First-principles data

Task: estimate the GGA-PBEsol result for a (101̄0)-oriented NiCdSn₂ surface [#164] (thickness t = 3.7 Å).
Answer: DOS near EF (about ±0.2 eV) 0.761 states/eV per atom

Task: estimate the GGA-PBEsol result for an ultrathin sheet of InGaO₂ (remark: doubtful).
Answer: electron affinity χ 6.78 eV

Task: estimate the r²SCAN result for Sc3GaN4 [R-3m].
Answer: lattice constant a 3.148 angstrom and cell length c 30.40 angstrom

Task: estimate the GGA-PBE result for a (111)-oriented Pd₃In surface [#221] (thickness t = 9.1 Å).
Answer: electron work function 4.67 eV

Q: What does GGA-PBE give for a film with its surfaces parallel to the (101̄0) planes of PtTe₂ (~14 Å thick, outermost Te replaced by Se)?
A: The average nearest-neighbor distance is 2.644 angstrom, the vertical distance between the top and bottom atoms is 12.26 angstrom and the minimum distance d_min from a substitution site to any atom in the rest of the slab is 2.555 angstrom.

Q: What does GGA-PBEsol give for neutral F in an interstitial position in Zr₃Si₃N₈ [#146] (28-atom simulation cell)?
A: The maximum atomic displacement in the host lattice is 0.516 angstrom.

Q: What does PBE0@PBE give for an ultrathin sheet of Pb₃SnI₈ [#10] (number of layers: 2) (remark: doubtful: the step to a band edge, which was taken from another method's bands, may not hold here)?
A: The ionisation energy is 6.74 eV.

Task: estimate the MACE-MPA-0+D3(BJ) (machine-learned potential) result for a neutral Ga-on-P antisite defect (site 5 of 5) in Ga₄Al₂P₅As [#25] (48-atom simulation cell, with respect to the elemental phases).
Answer: formation enthalpy 2.03 eV

Task: estimate the SevenNet-l3i5 (machine-learned potential) result for FePd [#166] (remark: without LO-TO splitting).
Answer: highest optical phonon frequency at Γ 170 cm^-1

Q: What does PBEsol0 give for a neutral Te vacancy (next to 6 Ge) in ScGe₂SbTe₅ [#156] (36-atom simulation cell)?
A: The computed widest gap in the density of states around EF is 0.905 eV and the computed highest occupied to lowest unoccupied eigenvalue gap is 0.905 eV.

Task: estimate the r²SCAN+D3(BJ) result for Sc₄SbAs₃Se₈Te₄ [#160].
Answer: hole effective mass (harmonic mean over directions) 0.205 m_e and alloy formation enthalpy from the R3m parent compounds ScSbSe₂Te and ScAsSe₂Te 0.249 meV per atom

Task: estimate the GGA-PBEsol result for a (001)-oriented NaCl-type LuBi surface (thickness t = 6.2 Å).
Answer: computed band gap Eg 0.00 eV
In the lab, bulk LuBi (Fm-3m) shows a band gap of 0 eV (metallic, no gap).